{"formula": "Mo", "sg": "Im-3m", "case": "(111) surface, 12.8 Å film", "xc": "GGA-PBE", "work function φ [eV]": 4.0, "lab value": "work function = 4.3 eV (single crystal, (111) face, thermionic emission)"}
{"formula": "rhombohedral ordered Ge1.5Si1.5N4", "sg": "R3, rhombohedral", "case": "neutral N vacancy (next to 1 Ge and 2 Si), 28-site supercell", "xc": "mBJ", "net spin magnetisation per cell [μ_B]": 1, "maximum site-projected spin moment [μ_B]": 0.232}
{"formula": "rhombohedral CSi3 (11-20)", "sg": "R3m, rhombohedral", "case": "6.7 Å thin film", "xc": "GGA-PBEsol", "γ_surf [J m-2]": 1.1}
{"formula": "CuAu-ordered Ga0.5Al0.5As", "case": "neutral Al vacancy, 32-site supercell", "xc": "LDA", "mean outward NN displacement Δr around the defect [Å]": -0.269, "greatest distance moved by any host atom [Å]": 0.286}
{"formula": "Ti2HfCN2", "sg": "Imm2", "xc": "r²SCAN", "volume per atom [Å³/atom]": 11}
{"formula": "tetragonal rubidium tantalum oxide (Rb3TaO8)", "sg": "I-42m, tetragonal", "xc": "MACE-MPA-0 (machine-learned potential)", "formation enthalpy [eV atom⁻¹]": -1.6}
{"formula": "monoclinic intermetallic Pd4AgCuIn2", "sg": "Pm, monoclinic", "xc": "GGA-PBEsol", "a [Å]": 5.535, "unit-cell edge length b [Å]": 4.576, "unit-cell edge length c [Å]": 5.659, "density [g/cc]": 10.99, "mean nearest-neighbour distance [Å]": 2.734, "mean separation ⟨d⟩ between palladium and its 12 closest neighbors [Å]": 2.804}
{"formula": "alpha-quartz SiO2", "sg": "P3221", "case": "N substituting for O, 1 in 18", "xc": "LDA", "net spin magnetisation per cell [μ_B]": 1, "maximum site-projected spin moment [μ_B]": 0.503}
{"formula": "hexagonal molybdenum nickel phosphide (MoNiP)", "sg": "P-62m, hexagonal", "case": "Cu substituting for Ni, 1-in-9 replacement", "xc": "r²SCAN", "remark": "doubtful: it includes the strain energy of another functional's geometry", "substitution energy [eV]": 1.1}
{"formula": "beta-InSe", "sg": "P6_3/mmc, hexagonal", "case": "two-dimensional crystal, 3-layer", "xc": "PBEsol+D3(BJ)", "E_vac − E_VBM [eV]": 5.5}
{"formula": "monoclinic platinum palladium silicide (PtPdSi2)", "sg": "P2_1/m, monoclinic", "xc": "GGA-PBEsol", "formation enthalpy [eV atom⁻¹]": -0.7}
{"formula": "tetragonal ordered Li3OCl0.5Br0.5", "sg": "P4/mmm, tetragonal", "case": "neutral Li vacancy (10-fold site), 30-site supercell", "xc": "HSEsol", "calculated largest Eg near the Fermi energy [eV]": 5.038, "calculated E_LUMO − E_HOMO [eV]": 0.155, "net spin magnetisation per cell [μ_B]": 1, "maximum site-projected spin moment [μ_B]": 0.366}
{"formula": "PtNiAl2", "sg": "P4/mmm", "case": "(110) surface, 10.5 Å film", "xc": "GGA-PBEsol", "mean nearest-neighbour distance [Å]": 2.492, "film thickness measured between the outermost atomic centers [Å]": 8.544, "closest atom–atom distance [Å]": 2.391}
{"formula": "tellurantimony (Sb2Te3)", "case": "neutral Sb vacancy, +2% biaxial (0001) strain, 35-atom supercell, Te-rich conditions", "xc": "PET-OMat-S+D3(BJ) (machine-learned potential)", "formation energy [eV]": 0.8}
{"formula": "cubic double perovskite Ba2CaMoO6 (110)", "case": "8.8 Å thin film", "xc": "GGA-PBEsol", "conduction band minimum below the vacuum level [eV]": 3.3}
{"formula": "D022 VAl3 (100)", "case": "7.5 Å thin film", "xc": "vdW-DF", "remark": "doubtful: it includes the strain energy of another functional's geometry", "γ_surf [J m-2]": 1.8}
{"formula": "tetragonal intermetallic InBi", "sg": "P4/nmm, tetragonal", "xc": "SevenNet-l3i5 (machine-learned potential)", "volume per atom [Å³/atom]": 31, "lab value": "volume = 29.88 Å³/atom (diffraction)"}
{"formula": "Cu2In2HfSnO8", "sg": "Imm2", "xc": "LDA", "near-Fermi-level density of states (DOS, window half-width ≈ 0.4 eV) [states/eV per atom]": 0.404, "spin polarization near EF [%]": -10.58, "maximum site-projected spin moment [μ_B]": 0.078}
{"formula": "Co2Ag2Si3Ge", "sg": "Pm", "xc": "PET-OMat-S (machine-learned potential)", "remark": "doubtful: the cell and its end members may not have kept one structure", "mixing energy relative to CoAgSi2 and CoAgGe2 in the Pmc21 structure [meV atom⁻¹]": -4.514}
{"formula": "monoclinic ZnSiO3", "sg": "Cm, monoclinic", "case": "neutral Zn vacancy (4-fold site), 40-site supercell", "xc": "HSE06@PBE", "remark": "doubtful: the cells may differ in a second way, such as a distortion that only some of them made, so their differences needn't come from the stated change", "calculated largest Eg near the Fermi energy [eV]": 3.350, "calculated E_LUMO − E_HOMO [eV]": 3.350}
{"formula": "monoclinic ordered Ta0.5Nb0.5C (100)", "sg": "C2/m, monoclinic", "case": "6.3 Å thin film", "xc": "GGA-PBE", "work function φ [eV]": 4.0}
{"formula": "TiSi2", "case": "(001) film, about 7 Å thick, with Al for the outermost Si", "xc": "GGA-PBEsol", "near-Fermi-level density of states (DOS, window half-width ≈ 0.2 eV) [states/eV per atom]": 0.852}
{"formula": "rhombohedral magnesium oxide (MgO2)", "sg": "R-3m, rhombohedral", "case": "(11-20) surface plane, 4.8 Å thin film", "xc": "MACE-MPA-0 (machine-learned potential)", "γ_surf [J m-2]": 1.5}
{"formula": "rhombohedral cobalt nickel silicide (CoNiSi4)", "sg": "R-3m, rhombohedral", "case": "(11-20) surface plane, 3.7 Å thin film", "xc": "SevenNet-0 (machine-learned potential)", "γ_surf [J m-2]": 1.1}